{"compound": "Al2NP", "space_group": "Pmn21, No. 31", "system": "at p = 3 GPa", "method": "r²SCAN", "V/N [Å³ per atom]": 14}
{"compound": "LiYPtSn", "space_group": "F-43m, No. 216", "method": "MS2", "V/N [Å³ per atom]": 19}
{"compound": "Bi2O2S", "space_group": "Pnnm", "system": "-0.5% uniaxial strain along [001]", "method": "HSE", "V/N [Å³ per atom]": 18}
{"compound": "TeO2", "space_group": "Fdd2", "system": "+3% biaxial strain in the (001) plane", "method": "r2SCAN+rVV10", "V/N [Å³ per atom]": 16, "measured": "unstrained TeO2 (P41212): volume = 14.66 Å³/atom (diffraction)"}
{"compound": "MgIn2HfO6", "space_group": "R3, No. 146", "system": "-4.5% strain applied along the [11-20] axis", "method": "HSE", "V/N [Å³ per atom]": 12}
{"compound": "BAl6N6As", "space_group": "R3m, No. 160", "method": "GGA-PBEsol", "V/N [Å³ per atom]": 11}
{"compound": "ScHfNi", "space_group": "P4/nmm, No. 129", "method": "r2SCAN+rVV10", "V/N [Å³ per atom]": 19}
{"compound": "La6Pb3O2", "space_group": "I4/mmm, No. 139", "method": "GGA-PBEsol", "V/N [Å³ per atom]": 29}
{"compound": "ordered Cd0.5Hg0.5S0.25Se0.75", "space_group": "P3m1, No. 156", "method": "GGA-PBEsol", "V/N [Å³ per atom]": 28}
{"compound": "Tl2PBi", "space_group": "I-42d, No. 122", "method": "PET-OMAD-S (machine-learned potential)", "V/N [Å³ per atom]": 33}
{"compound": "YAu2Al2", "space_group": "I4/mmm, No. 139", "method": "HSE", "V/N [Å³ per atom]": 20}
{"compound": "germanium telluride (GeTe)", "space_group": "P3m1, No. 156", "method": "SCAN+rVV10", "V/N [Å³ per atom]": 30, "measured": "GeTe (Fm-3m): volume = 26.81 Å³/atom (diffraction)"}
{"compound": "Zn3Ag", "space_group": "Cmmm, No. 65", "method": "r²SCAN", "V/N [Å³ per atom]": 15}
{"compound": "MgHg2Zn3Se6", "space_group": "P3m1, No. 156", "method": "r²SCAN", "V/N [Å³ per atom]": 26}
{"compound": "cubic perovskite CsHgF3", "system": "-1.2% isotropic strain within the (111) plane", "method": "GGA-PBEsol", "V/N [Å³ per atom]": 19, "measured": "unstrained CsHgF3 (Pm-3m): volume = 19.09 Å³/atom (diffraction)"}
{"compound": "Ti2SiC", "space_group": "P4/mmm, No. 123", "method": "r²SCAN", "V/N [Å³ per atom]": 13}
{"compound": "ordered Mg0.2Zn0.8Se0.4Te0.6", "space_group": "I-4m2, No. 119", "system": "-2.4% strain applied along the [001] axis", "method": "SevenNet-l3i5 (machine-learned potential)", "V/N [Å³ per atom]": 28}
{"compound": "Fe2NiSn", "space_group": "F-43m, No. 216", "method": "r2SCAN-L", "V/N [Å³ per atom]": 14}
{"compound": "ceria (CeO2)", "space_group": "Fm-3m", "method": "r²SCAN", "V/N [Å³ per atom]": 13, "measured": "volume = 13.19 Å³/atom (295 K, diffraction)"}
{"compound": "LuAu4In", "space_group": "Cmmm, No. 65", "method": "HSE", "V/N [Å³ per atom]": 19}
{"compound": "ordered Ga0.5Al0.5As0.5Sb0.5", "space_group": "P3m1, No. 156", "method": "MS2", "V/N [Å³ per atom]": 26}
{"compound": "HfCu2", "space_group": "P6/mmm, No. 191", "system": "+1.5% isotropic strain within the (0001) plane", "method": "r2SCAN+SOC", "V/N [Å³ per atom]": 15}
{"compound": "alpha-zinc chloride", "method": "WC", "remark": "doubtful: it relaxed to a cell whose proportions differ from the given one's by over 8%", "V/N [Å³ per atom]": 27, "measured": "ZnCl2 (P21/c): volume = 25.33 Å³/atom (diffraction)"}
{"compound": "2H-WS2", "space_group": "P63/mmc", "system": "at 1.5 GPa", "method": "r2SCAN+D3(BJ)", "V/N [Å³ per atom]": 17, "measured": "WS2 (P63/mmc) at ambient pressure: volume = 17.68 Å³/atom (diffraction)"}
{"compound": "ordered In0.5Al0.5BSb2", "space_group": "Pmm2, No. 25", "method": "GGA-PBEsol", "V/N [Å³ per atom]": 24}
{"compound": "Al2MoNi", "space_group": "Cmmm", "method": "r²SCAN", "V/N [Å³ per atom]": 13}
{"compound": "KCu3O2", "space_group": "P2, No. 3", "method": "N12", "V/N [Å³ per atom]": 16}
{"compound": "ordered Hf0.5Zr0.5Au", "space_group": "Pmmm, No. 47", "method": "GGA-PBEsol", "V/N [Å³ per atom]": 19}
{"compound": "Co4Si", "space_group": "I4/m, No. 87", "system": "-1.5% strain applied along the [001] axis", "method": "GGA-PBEsol", "V/N [Å³ per atom]": 10}
{"compound": "Heusler TiCu2Al", "system": "+1.6% isotropic strain within the (001) plane", "method": "HSE", "V/N [Å³ per atom]": 14, "measured": "unstrained TiCu2Al (Fm-3m): volume = 13.66 Å³/atom (diffraction)"}
{"compound": "CaPb2Te3", "space_group": "Immm", "method": "DFT-LDA", "V/N [Å³ per atom]": 32}
{"compound": "YPt3B", "space_group": "P4mm, No. 99", "method": "HSE", "V/N [Å³ per atom]": 16}